C6H16Cl4CoN2 (C2/c): theory against experiment

Volume
- experiment: 10.96 Å³/atom (293 K, diffraction)
- calculated, r²SCAN+rVV10: 10.43 Å³/atom